Calculated properties

CsGeI2Br in #47, at 0.5 GPa by HSEsol => calculated minimum vertical band gap 2.343 eV
SnSi5 in #156, +2.4% biaxial strain in the (0001) plane by DFT-HSE06 => calculated minimum vertical band gap 0.853 eV
ZrSe2, 2D sheet by rVV10 => calculated minimum vertical band gap 1.117 eV
GaAlSb2 in #115 by PW91 => calculated minimum vertical band gap 0.377 eV
SrO in #194, started as P63/mmc by PBE0@PBE => calculated minimum vertical band gap 5.492 eV [measured: SrO (NaCl type, Fm-3m): smallest direct gap 5.79 eV (single crystal, 2 K, direct gap at X point)]
Zn8S5Se3 in P3m1, -1% uniaxial strain along [1-100] by HSE06@PBE => calculated minimum vertical band gap 2.455 eV
ScGaAl2N4 in #6 by DFT-HSE06 => calculated minimum vertical band gap 4.504 eV
MgZn4S5 in #82 by HSE06@PBE => calculated minimum vertical band gap 3.525 eV
InAlPSb in #25 by DFT-HSE06 => calculated minimum vertical band gap 0.802 eV
cubic CsCdCl3 in Pm-3m, +1% biaxial strain in the (001) plane by PBE+D3 => calculated minimum vertical band gap 1.998 eV [measured: unstrained CsCdCl3 (P63/mmc): optical gap 4.75 eV (optical absorption)]
MgSnO2 in #156 by vdW-DF2 => calculated minimum vertical band gap 0.709 eV
SrPb2TeO6 in #225 by DFT-PBE => calculated minimum vertical band gap 2.123 eV
MgZn3Te4 in #156 by r2SCAN+D3(BJ) => calculated minimum vertical band gap 1.729 eV [measured: MgZn3Te4 (alloy, F-43m): band gap 2.4 eV (UV-vis-NIR transmittance)]
zinc blende SiGe by HSEsol => calculated minimum vertical band gap 2.212 eV
thortveitite-type In2Si2O7, at 3 GPa by DFT (LDA) => calculated minimum vertical band gap 2.954 eV
BaPbHf2O6 in #123 by DFT-PBE => calculated minimum vertical band gap 3.654 eV
MoS2, sheet, +3% uniaxial strain along a shortest lattice vector by GFN1-xTB (tight binding) => calculated minimum vertical band gap 1.280 eV
HfSnO4 in #65, +3% biaxial strain in the (001) plane, other dimensions held by DFT-r2SCAN => calculated minimum vertical band gap 2.603 eV
SrBi2Ta2O9 in #139, at 4 GPa by revTPSS => calculated minimum vertical band gap 2.685 eV [measured: SrBi2Ta2O9 (Cmc21) at ambient pressure: band gap 3.94 eV (photoconductivity)]
K5NaS3 in #189 by PBE+SOC => calculated minimum vertical band gap 1.419 eV
Sr2ZnN2 in #139 by DFT-PBE => calculated minimum vertical band gap 0.834 eV
rock salt PbSe, at 1 GPa by DFT-r2SCAN => calculated minimum vertical band gap 0.611 eV [measured: PbSe (rocksalt, Fm-3m) at ambient pressure: smallest direct gap 0.29 eV (300 K)]
AlN in F-43m, -1% biaxial strain in the (111) plane by GW (G0W0@PBE) => calculated minimum vertical band gap 5.873 eV [measured: AlN (F-43m): smallest direct gap 5.93 eV (film, spectroscopic ellipsometry)]
CdPbO2 in #99 by PBE0@PBE => calculated minimum vertical band gap 2.323 eV